Simulation summary

With SevenNet-0 (machine-learned potential), we obtain for MoNiSi in No. 216 a formation energy of -0.1 eV per atom.
Calculations on Co6NbTa in No. 123 (under biaxial strain of -1.2% in the (100) plane) with GGA-PBE yield a volume of 12 Å³ per atom.
Calculations on CaF2 in No. 136 (under biaxial strain of +3.6% in the (001) plane) with LDA yield an energy relative to the unstrained cell of 11.87 meV/atom and a mean in-plane stress, positive in tension of 3.869 GPa.
With LDA, we obtain for HfO6Sr2Ti in No. 38 (+1.5% equibiaxial strain in (001), other strain components zero) an energy relative to the unstrained cell of 6.865 meV/atom and a mean in-plane stress, positive in tension of 5.922 GPa.
With MACE-MPA-0+D3(BJ) (machine-learned potential), we obtain for Cd2HgS3 in No. 44 a lowest optical phonon at the zone centre (negative if imaginary) of 29.22 cm⁻¹.
Calculations on BN2Sb in No. 187 (with the lattice vectors of AlBN2) with optB86b-vdW yield a density of states within about 0.2 eV of the Fermi level of 0.443 states/eV per atom and a mean Fermi velocity of 4.226 10⁵ m/s.
Calculations on Cs2NiO2 in No. 139 with GGA-PBE yield a largest spin moment on one atom of 1.140 μB.
Calculations on BaO6SnSrZr in No. 216 with r²SCAN yield a formation energy of -3.0 eV per atom.
Calculations on CGeNbSi in No. 156 (with the lattice vectors of TiGeCSi) with GGA-PBEsol yield a mean distance to the nearest neighbour of 2.071 Å and a mean distance from the Nb site to its 3 nearest neighbours of 2.100 Å.
With GGA-PBEsol, we obtain for Li12Mn4SO11 in Amm2 (+1% biaxial strain in the (010) plane) (remark: not the ground state) a volume of 11 Å³ per atom.
With r²SCAN, we obtain for AsW in No. 109 (remark: without LO-TO splitting) a highest zone-center phonon of 282 cm⁻¹.
Calculations on a sheet of Hg3AsSe4I (+0.5% biaxial strain in its plane) with HSE06@PBE yield a calculated band gap of 2.7 eV.
With PBE+D3, we obtain for Ge3N8SiSn2 in No. 5 (under biaxial strain of +1.2% in the (001) plane) (remark: doubtful) a hole mass (harmonic mean over directions) of 2.184 m_e.
With vdW-DF-C09, we obtain for cubic NbO3Rb (remark: doubtful) a hole mass (harmonic mean over directions) of 1.401 m_e.
Calculations on BaO9Ru3Sr2 in No. 65 (under biaxial strain of -3% in the (100) plane) with GGA-PBE yield a calculated band gap of 0.0 eV.
Calculations on GeIrPd in No. 194 (at a pressure of 4 GPa) with GGA-PBEsol yield a density of states within about 0.2 eV of the Fermi level of 0.521 states/eV per atom.
With GGA-PBEsol, we obtain for Al7Co in No. 47 (under biaxial strain of +1% in the (001) plane) a density of states within about 0.2 eV of the Fermi level of 0.360 states/eV per atom, an energy relative to the unstrained cell of 1.800 meV/atom and a mean in-plane stress, positive in tension of 1.921 GPa.
With MACE-MPA-0 (machine-learned potential), we obtain for Eu3In4Pd4 in No. 217 a longitudinal speed of sound in a polycrystal of 3.210 km/s, a transverse speed of sound in a polycrystal of 1.339 km/s and an elastic Debye temperature of 153.1 K.
Calculations on GeNbSi3W in No. 8 (at a pressure of 4 GPa) with r²SCAN yield a volume of 14 Å³ per atom.
With GGA-PBEsol, we obtain for RhRu3 in No. 187 a calculated band gap of 0.0 eV.
With WC, we obtain for Cr2SSe in No. 156 (with the lattice vectors of Mn2SSe) a magnetic moment of 2.0 μB per atom.
Calculations on Ir with GGA-PBEsol yield a density of states within about 0.2 eV of the Fermi level of 0.903 states/eV per atom, a mean Fermi velocity of 7.988 10⁵ m/s, a shear modulus (Hill average) of 242.6 GPa, a Young's modulus (Hill average) of 602.2 GPa, an elastic constant C11 of 643.5 GPa and an elastic constant C12 of 259.3 GPa. Experiment gives Ir (Fm-3m) a shear modulus of 209 GPa (polycrystal, 298 K), a Young's modulus of 510 GPa (298 K, annealed), a C11 of 580 GPa (single crystal, 300 K) and a C12 of 242 GPa (single crystal, 300 K).
With GGA-PBEsol, we obtain for rutile O2Sn in No. 136 (under biaxial strain of +2.4% in the (110) plane) a calculated smallest direct gap of 0.543 eV. In experiments on O2Sn (P42/mnm), the band gap is 3.6 eV (n-type).
With BLYP, we obtain for GeMoSi in No. 189 (at a pressure of 3 GPa) a density of states within about 0.2 eV of the Fermi level of 0.625 states/eV per atom.
Calculations on CrIn2O4 in No. 227 with MACE-MPA-0 (machine-learned potential) (remark: not the ground state) yield a shear modulus (Hill average) of 33.58 GPa and a Young's modulus (Hill average) of 91.57 GPa.
With PET-OMat-S (machine-learned potential), we obtain for AgAl2Cu in No. 8 a volume of 15 Å³ per atom.
With HSE, we obtain for I6RbSn2Tl in No. 123 (with the lattice vectors of CsRbSn2I6) a calculated smallest direct gap of 1.023 eV.
Calculations on SrAl2ZrO6 in Imm2 (+1.6% biaxial strain in the (001) plane) with RPBE yield an electron effective mass of 1.28 electron masses.
With Stillinger-Weber (force field), we obtain for wurtzite CdSe (-0.5% [0001] uniaxial strain) a volume of 28 Å³ per atom. When unstrained CdSe (P63mc) is measured, the volume is 28.05 Å³/atom (diffraction).
Calculations on Cd3SeTe2 in No. 8 (-1% [001] uniaxial strain) with GGA-PBEsol yield an energy relative to the unstrained cell of 0.269 meV/atom and a uniaxial stress, positive in tension of -0.228 GPa.
With HSE06@PBE, we obtain for HfO6Sr2Zr in No. 38 (at a pressure of 2 GPa) a calculated band gap of 5.4 eV.
Calculations on Hg2SeTe in R3m with SevenNet-l3i5 (machine-learned potential) yield a formation energy of -0.2 eV per atom.